Simulation summary

r²SCAN predicts that LaThSe2 (R-3m) has a net moment of 0.00 μB per atom. r²SCAN+rVV10 predicts that FeW4(N3)23NF (101) (P1, No. 1) (remark: perhaps lowered by a distortion) has a surface energy of 0.22 J/m². r²SCAN predicts that ZrWCo4 (F-43m) has a shear modulus of 81 GPa and a Young's modulus of 215 GPa. PBE0 gives pyrite-type SiO2 an energy of formation of -2.36 eV per atom. As measured, SiO2 (amorphous) has a formation enthalpy of -903.49 kJ/mol (298.15 K). r²SCAN+rVV10 gives Hf2ZrGe3Sb2Te (P4/nmm, No. 129) an energy of formation of -0.67 eV per atom. r²SCAN gives LiNd3SiS7 (P63) a bulk modulus of 70 GPa. HSE06 predicts that LiGeSe2 (C2/m, No. 12) has a computed band gap of 1.90 eV. When LiGeSe2 (P-1) is measured, the band gap is 2.08 eV (UV-visible-NIR diffuse reflectance). r²SCAN predicts that BaFe7Sc15InS32 (Cm, No. 8) has a net moment of 0.07 μB per atom. r²SCAN gives MnFe3N4 (P-4m2) a largest atomic moment of 3.17 μB, a magnetisation of 0.12 T, a size of the spin polarisation at Fermi level of 59 % and a lead of parallel spins over the best other order of -238.4 meV per magnetic atom. r²SCAN gives Y16Bi16H (P-4m2, No. 115) (spin polarization neglected) a density of 7.83 g/cm³, a cohesive energy of 4.24 eV/atom and a states at Fermi level of 0.18 per eV per atom. r²SCAN+rVV10 predicts that La3Cu3Bi4 (I-43d, No. 220) has a volume of 25.2 Å³ per atom. HSE06 predicts that (As4S5)(S8)3 (P1, No. 1) has a computed band gap of 3.13 eV. r²SCANh gives Zn7Be15Ga2Te24 (P1) a net moment of 0.00 μB per atom. r²SCAN+U+rVV10 predicts that Cu2Si3O7 (P21/m) has a bulk modulus of 33 GPa. r²SCAN+rVV10 predicts that HfTiMoO7 (P2_1/m, No. 11) has a volume of 11.6 Å³ per atom. r²SCAN predicts that Ti4Al2Bi (I4/mmm, No. 139) has a net moment of 0.00 μB per atom. r²SCAN gives La47HfAl16 (I4/mmm, No. 139) a density of 6.03 g/cm³, an energy above competing phases of 50 meV/atom, a cohesive energy of 4.10 eV/atom and a states at Fermi level of 1.16 per eV per atom. r²SCAN predicts that AgNiO2 (Pnma) has an energy of formation of -0.71 eV per atom. r²SCAN predicts that PrZr2Ir2 (I4/mmm, No. 139) has a density of 10.39 g/cm³, an energy above competing phases of -14 meV/atom and a states at Fermi level of 0.67 per eV per atom. r²SCAN predicts that Tl2Ta2O7 (Imma, No. 74) has a computed band gap of 0.13 eV. r²SCAN+rVV10 gives Hf15Ti4C16As4 (P63mc) an energy of formation of -1.00 eV per atom. r²SCAN gives Ti4Pt15Bi (R-3m, No. 166) a net moment of 0.00 μB per atom. r²SCAN gives Zr3Pt3In2Sb (Imm2) a volume of 21.8 Å³ per atom. r²SCAN gives NbRuSi2 (Pnma) a bulk modulus of 217 GPa.